First-principles data

According to r²SCAN+U, Cu₂O₄Se-II (remark: with a line 83% as strong at 684 cm⁻¹) has a position of the strongest IR band of 725 cm^-1. At the optB86b-vdW level, TaSe₃ (tantalum selenide) (#11) shows a formation energy per atom of -0.7 eV/atom. According to r²SCAN+D4, F₂N₂Y₂Zr (#166) has a volume per atom of 13 Å^3/atom. At the r²SCAN+U level, Ni₂O₃ (nickel oxide) (#167) shows a volume per atom of 9 Å^3/atom. According to DFT-HSE06, ordered Ba₀.₅Ca₀.₅Mg₂Bi₂ (#164) has a computed band gap of 1.1 eV. At the DFT-r2SCAN level, D03 LaMg₃(321) surface (remark: perhaps lowered by a distortion) shows a surface energy of 1.0 J m-2. According to Boltzmann equation in r²SCAN, rock-salt ZnO (Fm-3m) has a wave-like tunneling fraction of the lattice thermal conductivity at room temperature from the Boltzmann transport equation with r2SCAN of 4.02 %, a highest-to-lowest directional ratio of lattice thermal conductivity κl at room temperature obtained by solving the BTE with r2SCAN force constants of 1.00, a κ_lat along the lowest-conductivity axis (T = 300 K, BTE, r²SCAN) of 10.15 W m-1 K-1, a r2SCAN Boltzmann-equation mean phonon linewidth relative to frequency at room temperature of 6.25 % and an average κL at room temperature (BTE, r2SCAN) of 10.15 W m-1 K-1. In experiments on ZnO (P63mc), the thermal conductivity is 54 W/(m K) (300 K, handbook value). According to DFT-r2SCAN, the (110) surface of Nb4SiSb2 (I4/mcm) (another cut) has a surface energy of 1.3 J m-2. According to DFT-r2SCAN, CaAl₂N₂ (calcium aluminum nitride) (#194) has a computed band gap of 1.6 eV. At the DFT-r2SCAN level, intermetallic Co₅Pt₂(311̄) surface (#12) shows a work function Φ of 5.0 eV. At the r²SCAN+U level, BiFeO₆PbTi (#7) shows a volumetric mass density of 8.13 g/cm3. According to DFT-r2SCAN, AgBeHgInTe₄ (#82) has a bulk modulus B of 45 GPa. At the DFT-r2SCAN level, B₂BeO₄ (#122) shows a bulk modulus B of 291 GPa. At the Boltzmann equation in r²SCAN level, Ga3Rh5O12 (R3) (temperature: 300) shows an isotropic average of the lattice thermal conductivity at room temperature at the r2SCAN level of 23.2 W m-1 K-1, a κ_lat along the lowest-conductivity axis (T = 300 K, BTE, r²SCAN) of 22.87 W m-1 K-1, a highest-to-lowest directional ratio of lattice thermal conductivity κl at room temperature obtained by solving the BTE with r2SCAN force constants of 1.04, a r2SCAN Boltzmann-equation mean phonon linewidth relative to frequency at room temperature of 0.94 % and a wave-like tunneling fraction of the lattice thermal conductivity at room temperature from the Boltzmann transport equation with r2SCAN of 1.66 %. At the DFT-r2SCAN level, W₇N (tungsten nitride) (#139) shows a formation energy per atom of 0.1 eV/atom. According to phonons alone in r²SCAN, at 300 K, BCu₃S₄ (#121) (spin-orbit: if heavy) has a phonon-limited electrical resistivity at room temperature (r2SCAN, including any spin-orbit correction) of 31.70 micro-ohm cm and an electron mean free path λ at room temperature (r2SCAN, with any SOC correction) of 7.6 nm. At the DFT-r2SCAN level, intermetallic NaAu₂Tl(010) surface (#63) shows a work function Φ of 2.6 eV. According to DFT (LDA), ordered Ba₀.₅Ca₀.₅Sn₃ (#123) has a total magnetic moment per atom of 0.0 μ_B/atom. At the Boltzmann equation in r²SCAN level, chalcopyrite As₂GeZn shows a wave-like tunneling fraction of the lattice thermal conductivity at room temperature from the Boltzmann transport equation with r2SCAN of 1.23 %, a highest-to-lowest directional ratio of lattice thermal conductivity κl at room temperature obtained by solving the BTE with r2SCAN force constants of 1.04, a κ_lat along the lowest-conductivity axis (T = 300 K, BTE, r²SCAN) of 19.28 W m-1 K-1, a r2SCAN Boltzmann-equation mean phonon linewidth relative to frequency at room temperature of 0.69 % and an isotropic average of the lattice thermal conductivity at room temperature at the r2SCAN level of 19.5 W m-1 K-1. Experiment gives it a thermal conductivity of 10.5 W/(m K) (298 K). According to DFT-HSE06, In7Sb3Te6 (C2) has a volume per atom of 36 Å^3/atom. At the DFT-r2SCAN level, AsGaMgSe₄Zn₃ (#160) shows a volume per atom of 23 Å^3/atom. According to vdW-DF3-opt2, Li4Bi3 (P4/mmm) has a formation energy per atom of -0.4 eV/atom. According to DFT-r2SCAN, the (100) surface of PbZrO3 (Amm2) has a surface energy of 0.9 J m-2. According to r²SCAN+rVV10, ScAsS3 (Pnma) has a volumetric mass density of 3.21 g/cm3, an E_compound − E_competing phases of 47 meV/atom and a cohesion energy of 4.45 eV/atom. At the DFT-HSE06 level, H₄LiNO₄Se (#33) shows a computed band gap of 6.1 eV. At the r²SCAN, without spin-orbit coupling, over all directions level, Al₂Ca₃Ge₃O₁₂ (#230) shows an average electron effective mass of 0.39 m_0. At the DFT-r2SCAN level, the (001) surface of Ti3SnO8 (Immm) shows a surface energy of 0.7 J m-2. At the DFT-r2SCAN level, CaNd₃Te₄ (calcium neodymium telluride) (#65) shows a bulk modulus B of 56 GPa. At the DFT-r2SCAN level, ScPt₂B (scandium platinum boride) (#180) shows a formation energy per atom of -1.0 eV/atom. According to DFT-r2SCAN, intermetallic Hg₃In₂ (#220) has a formation energy per atom of 0.1 eV/atom. At the r²SCAN's bands fitted to HSE06's (with spin-orbit coupling) level, RbInSb4 (C2) (temperature: 600, bands: hse06, carriers: electrons, doping: 19) shows an Eg used (HSE06+SOC) of 1.46 eV. According to r²SCAN with the gap of HSE06, with independent particles, MgAu₂O₄ (magnesium gold oxide) (#80) has a film k at 193 nm of 1.39 and a refractive index n of the film at 193 nm of 2.04.